Computed values

MoTe2 in P-3m1 by vdW-DF-cx => ΔE$_{f}$ -0.21 eV atom⁻¹ [experiment: MoTe2 (P21/m): formation enthalpy -84 kJ/mol, or -0.2902 eV/atom (powder, 298.15 K, quoted from O'Hare and Hope)]
Cu$_{3}$HfTa$_{3}$O$_{11}$ in Cc, #9 by r²SCAN+U => ΔE$_{f}$ -2.63 eV atom⁻¹
CsNiO$_{2}$ in P622, #177 by r²SCAN+U => ΔE$_{f}$ -1.13 eV atom⁻¹
Rb2KAg3P2 in R-3m by r²SCAN+rVV10 => ΔE$_{f}$ -0.36 eV atom⁻¹
Si3B3O9N in R32 by DFT (r2SCAN) => ΔE$_{f}$ -2.61 eV atom⁻¹
NaAsP2O7 in P1 by DFT (r2SCAN) => ΔE$_{f}$ -2.07 eV atom⁻¹
SrPb3 in R-3m by DFT (r2SCAN) => ΔE$_{f}$ -0.31 eV atom⁻¹
ordered Ge$_{3}$Sb$_{1.5}$As$_{0.5}$ in Pm, #6 by HSE06+D3 => ΔE$_{f}$ 0.09 eV atom⁻¹
Cu$_{2}$AuTaTe$_{4}$ in P$\bar{3}$m1, #164 by r²SCAN+rVV10 => ΔE$_{f}$ -0.03 eV atom⁻¹
Li$_{3}$Hf$_{2}$Zr$_{2}$Ni$_{4}$In$_{3}$Pb in Cm, #8 by hybrid DFT (HSE06) => ΔE$_{f}$ -0.44 eV atom⁻¹
Zr2Os3Sb2 in R3m by DFT (r2SCAN) => ΔE$_{f}$ -0.37 eV atom⁻¹
Hf2TaN2 in R3m by DFT-PBEsol => ΔE$_{f}$ -1.45 eV atom⁻¹
Ti$_{4}$Re$_{4}$H in P4/mmm, #123 by DFT (r2SCAN) => ΔE$_{f}$ -0.39 eV atom⁻¹
Al$_{2}$VS$_{4}$ in R$\bar{3}$m, #166 by r²SCAN+rVV10 => ΔE$_{f}$ -1.26 eV atom⁻¹
LuCu$_{6}$Ta$_{7}$O$_{22}$ in P2/c, #13 by r²SCAN+U => ΔE$_{f}$ -2.58 eV atom⁻¹
CuAlTeSe in Cc by r²SCAN+rVV10 => ΔE$_{f}$ -0.55 eV atom⁻¹